DFT results

## wurtzite BeTe, -1.5% isotropic strain within the (0001) plane
DFT (PBE) results
calculated E_g: 2.18 eV
experimental value: unstrained BeTe (zincblende, F-43m): band gap = 2.7 eV